{"formula": "ordered Ge0.25Si0.75", "sg": "No. 187", "case": "under biaxial strain of -3% in the (0001) plane, other dimensions fixed", "xc": "HSE06 hybrid DFT", "computed band gap [eV]": 0.88}
{"formula": "niobium iron antimonide (NbFeSb)", "sg": "No. 216", "experiment": "band gap = 0.41 eV (room-temperature FTIR reflectance)", "xc": "MGGAC", "computed band gap [eV]": 0.85}
{"formula": "Na3TeF", "sg": "No. 221", "xc": "QSGW", "computed band gap [eV]": 4.89}
{"formula": "Ba3As2O8", "sg": "No. 166", "case": "same cell size and shape as Ba3V2O8", "xc": "DFT-LDA", "computed band gap [eV]": 4.15}
{"formula": "thallium vanadium oxide (Tl3VO4)", "sg": "No. 44", "case": "uniaxially strained by -0.75% along [100]", "xc": "GW (G₀W₀@HSE06)", "remark": "doubtful: the step to a band edge, which was taken from another method's bands, may not hold here", "computed band gap [eV]": 3.76}
{"formula": "V-Cr-Mn compound V4CrMn", "sg": "No. 123", "xc": "r2SCAN+rVV10", "computed band gap [eV]": 0.00}
{"formula": "indium gallium aluminum arsenide (In3GaAlAs5)", "sg": "No. 160", "case": "same cell size and shape as In3GaAlP5", "xc": "HSE06 hybrid DFT", "computed band gap [eV]": 1.04}
{"formula": "sodium cobalt oxide (Na2CoO2)", "sg": "No. 166", "xc": "PBEsol+SOC", "computed band gap [eV]": 0.00}
{"formula": "La-Pt-Ag compound LaPt2Ag3", "sg": "No. 191", "xc": "HSE03+SOC", "computed band gap [eV]": 0.00}
{"formula": "RbIn4I5", "sg": "I4/m", "case": "+1.5% biaxial strain in the (001) plane", "xc": "PBE0+SOC", "computed band gap [eV]": 3.08}
{"formula": "ZrIr2Zn", "sg": "P4/mmm", "case": "-1.5% biaxial strain in the (110) plane", "xc": "r2SCAN meta-GGA", "computed band gap [eV]": 0.00}
{"formula": "V-Co-Zn compound VCo2Zn", "sg": "No. 123", "case": "+1.5% shear, axes [110] and [001]", "xc": "DFT-LDA", "computed band gap [eV]": 0.00}
{"formula": "lithium gold antimonide (LiAuSb2)", "sg": "No. 12", "xc": "HSE06 hybrid DFT", "computed band gap [eV]": 0.00}
{"formula": "W-Ir-Cu compound WIr2Cu", "sg": "No. 139", "xc": "HISS", "computed band gap [eV]": 0.00}
{"formula": "cadmium aluminum telluride (CdAl2Te4)", "sg": "No. 97", "xc": "rSCAN", "computed band gap [eV]": 0.00}
{"formula": "tetragonal scheelite VBiO4", "case": "uniaxially strained by +2% along [001]", "xc": "HSE06 hybrid DFT", "computed band gap [eV]": 3.35}